Crystal & Symmetry & System & Functional & Remark & Computed energy band gap [eV] & measured \\
\hline
AlBN2 & R3m & +2% biaxial strain in the (0001) plane, other dimensions held & HSE06@PBE & - & 4.6 & - \\
Hf$_{3}$Ge$_{3}$N$_{8}$ & #146 & - & r2SCAN+rVV10 & - & 1.7 & - \\
ordered Si$_{0.125}$Ge$_{0.875}$ & #38 & uniaxially strained by +2% along [010], zero transverse strain & hybrid DFT (HSE06) & - & 0.3 & - \\
HgGeO₃ & R32 & under an applied pressure of 12 GPa & DFT-PBE & - & 0.0 & - \\
Ba$_{2}$LaTaO$_{6}$ & #25 & - & hybrid DFT (HSE06) & - & 4.4 & - \\
ZrSnSe$_{4}$ & #164 & at the lattice parameters of ZrSnS$_{4}$ & DFT (r2SCAN) & - & 0.2 & - \\
H12CuSnN2O6 & P-1 & - & rev-vdW-DF2 & - & 0.7 & - \\
ScAlN2 & Pna21 & - & hybrid DFT (HSE06) & - & 4.4 & - \\
zinc-blende GaP & #216 & - & GW (G₀W₀@PBE) & - & 2.1 & band gap = 2.2 eV (surface-barrier photoresponse) \\
TiRuO$_{4}$ & #113 & [001] axis strained uniaxially by +0.5% & AM05 & - & 0.0 & - \\
PbSb2Se2Te2 & - & sheet & hybrid DFT (HSE06) & doubtful: the step to a band edge, which was taken from another method's bands, may not hold here & 0.4 & - \\
HfZrTi$_{2}$Nb$_{2}$N$_{6}$ & #156 & biaxial ε$_{∥}$ = -2.4%, (0001) plane & DFT-PBEsol & - & 0.0 & - \\
CdI2-type FeBr$_{2}$ & - & [11-20] axis strained uniaxially by -2% & r2SCAN+rVV10 & - & 0.0 & - \\
Ta2O5 & Cmmm & - & DFT-PBEsol & - & 2.2 & Ta2O5 (Amm2): band gap = 4.0 eV (powder, diffuse reflectance) \\
ordered RuGe$_{0.75}$Si$_{0.25}$ & #146 & -2.25% biaxial strain in (0001), no Poisson relaxation & SCAN & - & 0.2 & - \\
WSeTe & #187 & biaxial ε$_{∥}$ = +2%, (0001) plane & PBE0@PBE & - & 1.6 & - \\